Simulation summary

In experiments on unstrained BeO (wurtzite, P63mc), the band gap is 10.6 eV. With CAM-B3LYP, we obtain for BeO [P42/mnm] (+2% biaxial strain in the (110) plane, other dimensions held) a computed band gap of 12.14 eV.

With DFT-PBEsol, we obtain for FeNi2HgN [P4/mmm, No. 123] (on the lattice of FeNi2ZnN) a density of states within about 0.2 eV of the Fermi energy of 0.846 states/eV per atom, a spin polarisation in the vicinity of the Fermi level of -20.33 % and a maximum site-projected spin moment of 1.627 μB.

Calculations on SmIr2Sn2 [I4/mmm, No. 139] with TM yield a formation energy from the elements of -0.49 eV per atom.

Calculations on ZnCd5Se2Te4 [P3m1] with DFT-PBEsol yield a bulk modulus B0 of 45 GPa.

Calculations on Mg4YSc3Ir2 [Amm2, No. 38] (-2.25% biaxial strain in the (010) plane) with DFT (r2SCAN) yield a min. optical phonon freq. at Γ (imag. as negative) of 88.43 cm-1.

With DFT (r2SCAN), we obtain for TaMoRuPt [Ama2, No. 40] a mean atomic volume of 15.6 Å³/atom.

With DFT (r2SCAN), we obtain for BeAl2Se4 [I-4, No. 82] a formation energy from the elements of -0.99 eV per atom.

Calculations on Li2O [Pnma] (+2.4% biaxial strain in the (001) plane, other dimensions held) with r²SCAN+D3(BJ)-ATM yield a computed lowest direct band-gap energy E_dir of 6.378 eV.

With PET-OMat-S (machine-learned potential), we obtain for Al3PAs2 [Cmc21, No. 36] a min. optical phonon freq. at Γ (imag. as negative) of 78.11 cm-1, a mean κ_lat (T = 300 K) of 34.77 W/(m·K) and a direction-averaged lattice contribution to the thermal conductivity at room temperature with every element isotopically pure of 34.77 W/(m·K).

Calculations on Zn3CoN [P4/mmm, No. 123] (-1% uniaxial strain along [001]) with DFT (r2SCAN) yield a lattice constant a of 4.158 angstrom, a unit cell dimension c of 3.591 angstrom, a mass per unit volume of 7.196 g/cm³, an average nearest-neighbor distance ⟨dNN⟩ of 2.099 angstrom, a shortest Co nearest-neighbour distance of 1.796 angstrom and a d_max from Co to its first coordination shell of 1.796 angstrom.

With DFT-PBEsol, we obtain for Be2Cd3STe4 [Imm2] (at 2 GPa) (remark: without LO-TO splitting) a highest optical phonon frequency at Γ of 552 cm-1.

With DFT (LDA), we obtain for Ga2AlB2N5 [R3m] (remark: doubtful: it includes the strain energy of another functional's geometry) a formation energy from the elements of -0.95 eV per atom.

Calculations on MgInAlO4 [R3m, No. 160] with vdW-DF-cx yield a shear modulus (VRH average) of 60.31 GPa, an isotropic Young's modulus in the Voigt–Reuss–Hill (VRH) scheme of 160.1 GPa, a C11 of 236.4 GPa, a C12 of 124.8 GPa and a C13 of 103.6 GPa.

With DFT-PBEsol, we obtain for TaPt [Cmcm, No. 63] (+3% biaxial strain in the (010) plane, other dimensions held) (remark: without LO-TO splitting) a highest optical phonon frequency at Γ of 164 cm-1.

With PET-MAD-S 1.6 (machine-learned potential), we obtain for YRhTe [F-43m, No. 216] (-1.6% biaxial strain in the (111) plane) a strain energy of 5.470 meV atom⁻¹ and a mean in-plane stress σ∥ (positive = tensile) of -2.525 GPa.

In the lab, MgTe (F-43m) shows a band gap of 3.5 eV (quoted in the Experimental column of Table 1). Calculations on MgTe [F-43m, No. 216] with optB88-vdW+SOC yield a computed band gap of 2.14 eV.